compound  space group  case  theory  remark  result  experimental value
L12 PtAu₃  Pm3̄m, No. 221  -  MACE-MPA-0 (machine-learned potential)  -  bulk modulus 159 GPa  -
WMoCu2Al8  P312  In substituting for Al (next to 6 Al, 3 Cu and 3 W), 1 in 24  PBEsol  -  substitution energy 0.97 eV  -
Ti₂Ag  I4/mmm, No. 139  -  BLYP  -  density of states within about 0.4 eV of the Fermi level 0.888 states/eV per atom  -
AuNi5Te8  I-4m2  Pt substituting for Ni (4-fold site), 1 in 10  HSE06  -  substitution energy -0.49 eV  -
CsRbK4O2Cl2  P4/m  -  MACE-MPA-0+D3(BJ) (machine-learned potential)  -  elastic Debye temperature 229.4 K  -
Ba₂As  Fm3̄m, No. 225  (110) face, 8.2 Å thick film  HSE06  -  work function 2.41 eV  -
MgCdSSe  Cm, No. 8  (010) face, 8.3 Å thick film  HISS  -  ionization energy 7.09 eV  -
NpN  Fm3̄m, No. 225  neutral N vacancy (V_N), simulation box of 32 atoms  PBEsol+D4  -  density of states within about 0.4 eV of the Fermi level 1.979 states/eV per atom; spin polarisation near the Fermi level 68.41 %; net spin moment of the cell 43.63 μB; largest spin moment on one atom 2.370 μB  -
CoPt3  Pm-3m  Be substituting for Co, 1 in 8  r2SCAN  doubtful  net spin moment of the cell 19.63 μB  -
LaCoBN  P4/nmm, No. 129  (100) face, 5.5 Å thick film  r2SCAN  -  surface energy 1.97 J/m2  -
ordered W₁.₅Mo₀.₅Cr  P4/mmm, No. 123  (110) face, 4.3 Å thick film  PBEsol  -  density of states within about 0.2 eV of the Fermi level 1.176 states/eV per atom  -
NiZnAs  P4/nmm  -  PBEsol  -  elastic constant C33 241.9 GPa; elastic constant C44 47.30 GPa; Poisson's ratio (Hill average) 0.325; longitudinal speed of sound in a polycrystal 4.840 km/s; transverse speed of sound in a polycrystal 2.467 km/s; elastic Debye temperature 340.6 K  -
RbCu₂VS₄  Ama2, No. 40  O atom occupying a S lattice site (O_S) (next to 2 Cu and 1 V), 1 in every 16 substituted  M08-HX  -  calculated widest gap near the Fermi level 4.818 eV; calculated gap between filled and empty levels 4.818 eV  undoped RbCu2VS4 (Ama2): band gap 1.45 eV (optical measurement)
ordered Sn₀.₁Ge₀.₃Si₀.₆  I4̄m2, No. 119  B atom occupying a Si lattice site (B_Si) (next to 2 Ge and 2 Si), 1 in every 30 substituted  SCAN+rVV10  doubtful: it includes the strain energy of another functional's geometry  substitution energy 0.84 eV  -
Ruddlesden-Popper Ba₂SnO₄  I4/mmm, No. 139  (100) face, 6.2 Å thick film  HSE06  -  mean distance to the nearest neighbour 2.215 Å; distance between the film's outermost nuclei 4.157 Å; shortest distance between two atoms 2.032 Å  -
Co₈LiZn₃Ge₄  I4/mmm, No. 139  -  HSE06  doubtful: it includes the strain energy of another functional's geometry  energy of formation 0.15 eV/atom  -